Computed values

According to MACE-MPA-0 (machine-learned potential), a neutral nitrogen monovacancy (VN) in orthorhombic PNO in I2₁2₁2₁ (48-atom simulation cell, with respect to the elemental phases) has a formation enthalpy of 2.1 eV. At the r2SCAN level, orthorhombic BiCuS₂ in Fdd2 shows an atomic volume of 22 A^3/atom. Experimentally, BiCuS2 (Pnma) has a volume of 21.81 Å³/atom (diffraction). At the r2SCAN level, the (010) face of monoclinic Cs₂NH₅ in Cm (film thickness 10.9 Å) shows a CBM depth below vacuum of 0.4 eV. At the HSE06 level, the (100) surface of Ca2Ir2In in P4/mbm (13.7 Å film) shows an E_vac − EF of 2.8 eV. According to MS-PBEl, Cd substituting for Sb in AmSb in R-3m (1 in 14) (remark: doubtful: it includes the strain energy of another functional's geometry) has a ΔE_sub of 2.0 eV. According to r2SCAN, neutral antisite rhodium on the manganese sublattice (RhMn) in tetragonal Rh₃Mn₂Mg in P4/mmm (24-atom simulation cell) has a mean outward NN displacement Δr around the defect of 0.022 Å and a maximum change in position of a host atom of 0.040 Å. At the PBEsol level, cubic In₂BaO₄ in Fd-3m shows an arithmetic mean of the Voigt and Reuss shear moduli of 23.90 GPa, a Young's modulus E in the Hill approximation of 67.14 GPa, a C11 of 131.3 GPa, a C12 of 110.6 GPa, a C44 of 41.37 GPa and a ν_VRH of 0.405. According to HSE12, the (010) face of monoclinic Cd₂BaCs₂Te₄ in C2/m (film thickness 4.7 Å) has a calculated band-gap energy of 2.9 eV.